Calculated properties

1. trigonal Zr-Co-In compound Zr3Co8In (P3m1), non-spin-polarized: MS0 (remark: doubtful: it includes the strain energy of another functional's geometry) relative energy (reference: run with ferromagnetic initial moments) 243.0 meV per Co atom
2. trigonal Mg3Se2Te (P3m1): SevenNet-0 (machine-learned potential) atomic volume 29 Å^3/atom
3. orthorhombic Ca-Ni-Au compound Ca4NiAu3 (Pmm2): PBEsol DOS near E_F (about ±0.2 eV) 0.475 states/eV per atom
4. monoclinic Fe-Co-Pd compound Fe10CoPd (C2/m), +1% [010] uniaxial strain: r²SCAN magnetic moment 2.5 Bohr magnetons per atom
5. NiAs-type TiTe: HSE06 atomic volume 21 Å^3/atom [observed: volume 20.34 Å³/atom (diffraction)]
6. rock-salt ThN (Fm-3m): rVV10 atomic volume 18 Å^3/atom [observed: volume 17.01 Å³/atom (diffraction)]
7. monoclinic CaSiP2O8 (C2/c), -1.2% [001] uniaxial strain: r²SCAN longest center-to-vertex distance in the P coordination polyhedron 1.554 Å, mean transverse normal strain 0.221 %
8. willemite-type Zn2GeO4, -3% [0001] uniaxial strain: r²SCAN-L calculated minimum direct band gap 2.319 eV [observed: unstrained Zn2GeO4 (R-3): band gap 4.68 eV]
9. ZrGe3O8 (C2/m): mBJ calculated band gap E_g 3.8 eV
10. rhombohedral C5N4 (R3c): DD-RSH-CAM calculated band gap E_g 9.7 eV
11. orthorhombic ordered Hf1.5Zr2.5Zn (Amm2): rMS-RPBEl (remark: doubtful: it includes the strain energy of another functional's geometry) ΔH_f -0.1 eV atom⁻¹
12. Cu6SiGe (Pmm2), -2% uniaxial strain along [100]: r²SCAN longest center-to-vertex distance in the Si coordination polyhedron 2.652 Å, mean transverse normal strain 0.733 %